Computed values

Task: estimate the DFT-LDA result for C6H6AlIO2 (P-1).
Answer: calculated E_g (direct) 3.080 eV

Q: What does TASK give for Cr2Hf2C3 (R3m) (+2% biaxial strain in the (10-10) plane, other dimensions held) (remark: doubtful: the average over energy may be far from the value at the Fermi level itself, and can even change the other way)?
A: The near-Fermi-level density of states (DOS, window half-width ≈ 0.2 eV) is 0.227 states/eV per atom.

Q: What does GGA-PBEsol give for Al2 Fe3 Si1 (P-3m1)?
A: The unit-cell parameter a is 3.953 angstrom, the c is 4.856 angstrom, the density ρ is 6.307 g/cc, the average nearest-neighbor distance ⟨d_NN⟩ is 2.406 angstrom, the min. Si–1NN distance is 2.403 angstrom and the largest Si–ligand distance in the first coordination shell is 2.428 angstrom.

Task: estimate the HSE result for ordered In0.6Al0.4P0.6As0.4 (R3m).
Answer: calculated E_g (direct) 1.471 eV

Task: estimate the MACE-MPA-0 (machine-learned potential) result for Co1 N1 (P-6m2).
Answer: ΔH_f 0.34 eV atom⁻¹

Q: What does HSE give for ScAl4N5 (Imm2)?
A: The calculated E_g (direct) is 3.998 eV.
Experiment gives Sc0.20Al0.80N (wurtzite, P63mc) a band gap of 5.4 eV (film, optical absorption).

Task: estimate the GGA-PBEsol result for Al3 Ni1 Ti2 (R-3m) (same cell size and shape as Hf2NiAl3).
Answer: C13 41.59 GPa, C33 194.3 GPa, C44 73.82 GPa, largest single-site spin moment (m_max) 0.182 μ_B, isotropic Poisson ratio (VRH) 0.172 and v_L (polycrystal) 6.904 km s⁻¹

Q: What does HSE give for Al1 Ga1 S1 Se2 Te1 Zn1 (P1)?
A: The calculated E_g (direct) is 2.434 eV.

Q: What does HSE give for C1 Hf2 Mn2 Si2 (I4/mmm) (remark: doubtful)?
A: The C44 is 61.60 GPa, the isotropic Poisson ratio (VRH) is 0.189, the v_L (polycrystal) is 5.295 km s⁻¹, the aggregate shear-wave velocity V_S is 3.280 km s⁻¹ and the θ_D^el is 434.7 K.

Q: What does HSE give for Cu2 Pt1 Sc1 (P4/mmm)?
A: The frequency of the lowest Γ-point optical mode (negative values denote imaginary frequencies) is 106.4 1/cm.

Task: estimate the PET-OMAD-S (machine-learned potential) result for B1 Mg2 Pt4 (Cmmm).
Answer: average volume per atom 14.7 Å3/atom

Q: What does HSE give for Au1 In4 La2 Li1 (Amm2)?
A: The ΔH_f is -0.59 eV atom⁻¹.

Q: What does N12-SX give for trigonal BaSi2 (+1.5% (11-20) biaxial strain)?
A: The near-Fermi-level density of states (DOS, window half-width ≈ 0.2 eV) is 0.207 states/eV per atom and the average v_F is 6.750 10⁵ m/s.

Task: estimate the r²SCAN result for chalcopyrite-type CuPN2 (+1.2% (001) biaxial strain).
Answer: strong-absorption onset (α = 10 μm⁻¹) 3.487 eV, reflectance at 589 nm 19.01 %, n(589 nm) 2.546, extinction coefficient k at 589 nm 0.000, n(193 nm) 2.159 and extinction coefficient k at 193 nm 0.917

Task: estimate the r²SCAN result for Fe1 S1 (P63/mmc) (remark: doubtful: a missing or small moment may come from starting with too little spin, or none).
Answer: calculated band gap E_g 0.00 eV
In experiments on Fe1 S1 (phase not stated), the band gap is 0.1 eV.

Task: estimate the r²SCAN result for Fe1 La2 Mn1 O6 (R-3).
Answer: near-Fermi-level density of states (DOS, window half-width ≈ 0.2 eV) 0.194 states/eV per atom, spin polarization ratio near the Fermi energy -51.80 % and largest single-site spin moment (m_max) 3.516 μ_B